Calculated properties

Zr8C4O (space group P-4m2); r2SCAN-L; density of electronic states g(E) within roughly 0.4 eV on either side of the Fermi level: 0.514 states/eV per atom
ordered Ta<sub>0.5</sub>Nb<sub>1.5</sub>RuSi<sub>2</sub> (space group Cm); GAM (remark: doubtful: it includes the strain energy of another functional's geometry); heat of formation: -1.03 eV per atom
YCu2BiO2Se2 (space group Cmm2), Cmm2 order; PBEsol+U (remark: doubtful: it includes the strain energy of another functional's geometry); total energy with respect to the P4mm-ordered phase: 5.671 meV per atom
Ba<sub>2</sub>PtCu (space group R3m); DFT-HSE06; C<sub>13</sub>: 4.58 GPa; C<sub>33</sub>: 19.84 GPa; C<sub>44</sub>: 2.06 GPa; Poisson's ratio (Voigt–Reuss–Hill average): 0.332
GaSeS (space group P-1); r2SCAN+D3(BJ); volume per atom: 22.8 Å^3/atom
ZnO (space group P3m1), +3.6% isotropic strain within the (0001) plane; DFT-r2SCAN; strong-absorption edge at α = 10 × 10⁴ cm⁻¹: 2.942 eV; reflectivity at 589 nm: 12.79 %; real refractive index (589 nm): 2.056; extinction coefficient κ (λ = 589 nm): 0.303; real refractive index (193 nm): 2.013; extinction coefficient κ (λ = 193 nm): 0.486 [measured: unstrained ZnO (wurtzite, P63mc): refractive index = 2.029 (300 K, one of two principal indices)]
UNi2Sn (space group Fm-3m); DFT-r2SCAN; volume per atom: 16.6 Å^3/atom [measured: volume = 17.05 Å³/atom (diffraction)]
Ga<sub>2</sub>BiSbO<sub>8</sub> (space group Immm); DFT-PBEsol; incompressibility: 182 GPa
NbV<sub>2</sub>CrN<sub>4</sub> (space group Cmmm); DFT-PBEsol; magnetic moment: 0.16 Bohr magnetons per atom
CoNiCu (space group I4mm); EAM (force field); incompressibility: 157 GPa
Sc<sub>5</sub>FeTe<sub>4</sub> (space group I4/m), at 0.5 GPa; DFT-r2SCAN; calculated band gap E<sub>g</sub>: 0.00 eV
CdGa<sub>2</sub>O<sub>4</sub> (space group R3m); DFT-r2SCAN; C<sub>33</sub>: 299.3 GPa; C<sub>44</sub>: 41.89 GPa; Poisson's ratio (Voigt–Reuss–Hill average): 0.367; longitudinal sound velocity v<sub>l</sub> (polycrystalline): 6.119 km/s; transverse sound velocity v<sub>t</sub> of the polycrystalline aggregate: 2.800 km/s; elastic-constant Debye temperature T<sub>D</sub>: 417.0 K
L12 FePd<sub>3</sub> (space group Pm-3m), -1.6% uniaxial deformation along [110]; DFT (LDA); magnetic moment: 1.06 Bohr magnetons per atom [measured: unstrained FePd3 (Cu3Au type, Pm-3m): saturation moment per atom = 1.1 μB (polycrystal, atomically ordered, extrapolated to 0 K, magnetisation)]
ordered Hg<sub>0.8</sub>Zn<sub>0.2</sub>Se<sub>0.2</sub>Te<sub>0.8</sub> (space group I-4m2), +2% isotropic strain within the (001) plane; DFT-r2SCAN; volume per atom: 33.3 Å^3/atom
C<sub>7</sub>H<sub>10</sub>Se<sub>5</sub> (space group P1); r2SCAN+rVV10 (remark: doubtful); c-axis length: 7.232 Å
Ag<sub>7</sub>Pt (space group C2/m); DFT-PBEsol; volume per atom: 16.4 Å^3/atom
MnFeSe2 (space group P-4m2); HSE06+D3(BJ); calculated band gap E<sub>g</sub>: 0.00 eV
CoNi4Cu3 (space group P2/m), +2% biaxial strain in the (001) plane, other dimensions held; HISS (remark: doubtful: the cells may be in different spin or electronic states, so their differences needn't come from the stated change); magnetic moment: 0.72 Bohr magnetons per atom
Ca2Ag (space group P-62m); DFT-HSE06; calculated band gap E<sub>g</sub>: 0.00 eV
Cd<sub>2</sub>SiGeP<sub>3</sub>Bi (space group P1); PET-MAD-S 1.6+D3(BJ) (machine-learned potential); heat of formation: -0.06 eV per atom
U2CoPtGe (space group Pmc21); DFT (LDA); magnetic moment: 0.00 Bohr magnetons per atom
Cs<sub>2</sub>PbTe<sub>2</sub> (space group Ibam), (001) plane strained biaxially by +2.4%, remaining dimensions unchanged; DFT-PBEsol (remark: doubtful); hole effective mass (harmonic mean over directions): 0.915 m0
Fe<sub>2</sub>Ru<sub>9</sub>Au (space group P4/mmm); DFT-r2SCAN (remark: doubtful); calculated band gap E<sub>g</sub>: 0.00 eV
CBrN (space group I4mm); N12; ⟨ε<sub>∞</sub>⟩: 2.226; directionally averaged long-wavelength refractive index: 1.492; birefringence (n<sub>e</sub> − n<sub>o</sub>): 0.437
Sr<sub>3</sub>N<sub>2</sub> (space group C2/m), +3% [100] uniaxial strain, lateral dimensions fixed; DFT-r2SCAN; calculated min. direct gap: 1.069 eV
CaRuO<sub>4</sub> (space group I4<sub>1</sub>/amd), -2% isotropic strain within the (001) plane; DFT-HSE06; calculated min. direct gap: 2.523 eV; largest on-site spin moment: 0.790 Bohr magnetons
Cs<sub>2</sub>MgGeS<sub>4</sub> (space group I-42m); BLYP+D3; heat of formation: -1.43 eV per atom
Pb<sub>3</sub>O<sub>4</sub> (space group Pbam), at 3 GPa; HISS; calculated min. direct gap: 2.654 eV; hole effective mass (harmonic mean over directions): 0.420 m0
Fe<sub>4</sub>IrRhSi<sub>2</sub> (space group P-4m2); PBEsol+DMFT; long-time d-shell moment in the paramagnet (maximum over sites): 2.559 Bohr magnetons; maximum instantaneous local moment of a d shell: 2.761 Bohr magnetons
FeIn<sub>4</sub> (space group Im-3m); DFT-PBEsol; volume per atom: 21.9 Å^3/atom
FeCoNi<sub>2</sub> (space group Pmm2), under +0.75% shear between [001] and [100]; DFT-PBEsol; density of electronic states g(E) within roughly 0.2 eV on either side of the Fermi level: 0.732 states/eV per atom; spin polarization ratio near the Fermi energy: -56.11 %; largest on-site spin moment: 2.730 Bohr magnetons; E(ε) − E(0): 0.311 meV per atom; shear stress τ: 1.253 GPa
SrGaSiH (space group P3m1), (10-10) plane strained biaxially by +2.4%, remaining dimensions unchanged; DFT-PBEsol (remark: doubtful: two programs disagree under PBEsol); effective mass of electrons: 0.24 m0